Formula	Symmetry	System	experiment	Functional	Result
Rb2ClBr	P4/mmm	-	-	HSE06	density 2.987 g cm⁻³; mean NN distance 3.413 Å; unit-cell edge length a 4.828 Å; lattice parameter c 6.826 Å; average nearest-neighbor distance at the 6-coordinate Rb site 3.414 Å
Cu1 W5	No. 65	-	-	r²SCAN	density 17.61 g cm⁻³; mean NN distance 2.696 Å; unit-cell edge length a 4.502 Å; b-axis length 9.147 Å; lattice parameter c 4.501 Å; average nearest-neighbor distance at the 14-coordinate Cu site 2.899 Å
Ta4Te5Se3	Cm	-	-	r2SCAN+D3(BJ)	density 8.702 g cm⁻³; mean NN distance 2.670 Å; unit-cell edge length a 12.47 Å; b-axis length 7.210 Å; lattice parameter c 6.786 Å; conventional-cell β 91.55 degrees
thortveitite-type In₂Ge₂O₇	-	-	a = 6.647, b = 8.773, c = 4.918 Å (300 K, X-ray diffraction, on the paper's own axes)	r²SCAN	density 5.665 g cm⁻³; mean NN distance 1.814 Å; unit-cell edge length a 6.701 Å; b-axis length 8.824 Å; lattice parameter c 4.944 Å; conventional-cell β 102.5 degrees
antiperovskite Sr₃SnO	No. 221	(001) plane strained biaxially by -1.2%	unstrained Sr3SnO (perovskite type, Pm-3m): density 4.78 g/cm³	r²SCAN	density 4.930 g cm⁻³; mean NN distance 2.763 Å; shortest Sn–neighbor distance in the first coordination shell 3.596 Å; distance from Sn to its farthest first-shell neighbor 3.629 Å; lattice strain Δd/d_0 of the (001) planes 0.630 %
C1 Ge3	No. 115	-	-	r²SCAN	density 5.639 g cm⁻³; mean NN distance 2.167 Å; average distance between Ge and its 4 nearest neighbours 2.274 Å; average distance between C and its 4 nearest neighbours 2.102 Å
Sb3GaS4Te2	Cm	-	-	r²SCAN	density 3.978 g cm⁻³; mean NN distance 2.471 Å; unit-cell edge length a 12.68 Å; b-axis length 3.715 Å; lattice parameter c 15.51 Å; conventional-cell β 110.7 degrees
B1 Ga3 Lu1 Y3	No. 8	-	-	r²SCAN	density 6.340 g cm⁻³; mean NN distance 2.636 Å; unit-cell edge length a 8.510 Å; b-axis length 7.784 Å; lattice parameter c 5.657 Å; conventional-cell β 112.3 degrees
Cu1 Ni1 Zn1	No. 74	-	-	r²SCAN	density 8.437 g cm⁻³; mean NN distance 2.453 Å; unit-cell edge length a 4.626 Å; b-axis length 4.883 Å; lattice parameter c 6.539 Å; average nearest-neighbor distance at the 16-coordinate Zn site 2.794 Å
NbZr2TiN2	Amm2	-	-	r²SCAN	density 6.703 g cm⁻³; mean NN distance 2.151 Å; unit-cell edge length a 3.185 Å; b-axis length 7.674 Å; lattice parameter c 7.121 Å; average nearest-neighbor distance at the 3-coordinate Nb site 2.192 Å
La2Au	Immm	-	-	r²SCAN	density 8.062 g cm⁻³; mean NN distance 3.091 Å; unit-cell edge length a 4.780 Å; b-axis length 5.638 Å; lattice parameter c 7.258 Å; average nearest-neighbor distance at the 6-coordinate Au site 3.153 Å
Co1 Pt1	No. 166	-	Co1 Pt1 (P4/mmm): density 15.5 g/cm³	PBEsol	density 16.12 g cm⁻³; mean NN distance 2.513 Å; unit-cell edge length a 2.664 Å; lattice parameter c 25.55 Å; average nearest-neighbor distance at the 12-coordinate Co site 2.589 Å
Fe6Ni3Si2Ge	Imm2	-	-	r²SCAN	density 7.814 g cm⁻³; mean NN distance 2.429 Å; unit-cell edge length a 4.001 Å; b-axis length 12.00 Å; lattice parameter c 5.665 Å; average distance between Ge and its 8 nearest neighbours 2.476 Å
As2 Ge1 O8 Sr1	No. 12	-	-	r²SCAN	density 4.617 g cm⁻³; mean NN distance 1.770 Å; unit-cell edge length a 7.983 Å; b-axis length 5.335 Å; lattice parameter c 7.415 Å; conventional-cell β 93.97 degrees
Mg1 O3 Zn2	No. 71	-	-	r²SCAN	density 5.851 g cm⁻³; mean NN distance 2.113 Å; unit-cell edge length a 3.009 Å; b-axis length 4.249 Å; lattice parameter c 9.014 Å; minimum pair distance r_min around Zn sites 2.125 Å
ordered LaPtSb₀.₇₅As₀.₂₅	No. 44	-	-	r²SCAN	density 9.905 g cm⁻³; mean NN distance 2.808 Å; unit-cell edge length a 4.522 Å; b-axis length 16.70 Å; lattice parameter c 7.887 Å; average distance between As and its 3 nearest neighbours 2.550 Å
ordered HgS₀.₄Se₀.₄Te₀.₂	No. 44	-	-	r²SCAN	density 7.689 g cm⁻³; mean NN distance 2.640 Å; unit-cell edge length a 4.374 Å; b-axis length 4.375 Å; lattice parameter c 30.53 Å; average nearest-neighbor distance at the 4-coordinate Hg site 2.670 Å
Mo1 V3 W1	No. 63	-	-	r²SCAN	density 10.15 g cm⁻³; mean NN distance 2.628 Å; unit-cell edge length a 4.335 Å; b-axis length 15.13 Å; lattice parameter c 4.314 Å; average distance between W and its 8 nearest neighbours 2.640 Å
Ir1 Pt1 W2	No. 139	-	-	r²SCAN	density 20.83 g cm⁻³; mean NN distance 2.733 Å; unit-cell edge length a 3.865 Å; lattice parameter c 8.059 Å; average nearest-neighbor distance at the 12-coordinate Pt site 2.772 Å
TiB3	C2/m	-	-	r²SCAN	density 3.925 g cm⁻³; mean NN distance 1.887 Å; unit-cell edge length a 7.926 Å; b-axis length 3.039 Å; lattice parameter c 5.990 Å; conventional-cell β 109.6 degrees
ordered MgSn₀.₅Ge₀.₅As₂	No. 82	-	-	r²SCAN	density 4.284 g cm⁻³; mean NN distance 2.507 Å; unit-cell edge length a 6.022 Å; lattice parameter c 11.54 Å; average nearest-neighbor distance at the 4-coordinate Mg site 2.619 Å
In4BNP4	Cm	-	-	HSE06	density 5.009 g cm⁻³; mean NN distance 2.182 Å; unit-cell edge length a 12.36 Å; b-axis length 3.865 Å; lattice parameter c 9.538 Å; conventional-cell β 117.8 degrees
Hg3Zn5S7Se	P3m1	-	-	r²SCAN	density 5.749 g cm⁻³; mean NN distance 2.391 Å; unit-cell edge length a 3.952 Å; lattice parameter c 26.31 Å; average nearest-neighbor distance at the 4-coordinate Hg site 2.528 Å
Hf1 Nb2 O10 W1	No. 99	-	-	HSE06	density 5.823 g cm⁻³; mean NN distance 1.835 Å; unit-cell edge length a 7.097 Å; lattice parameter c 4.009 Å; average nearest-neighbor distance at the 4-coordinate Nb site 1.842 Å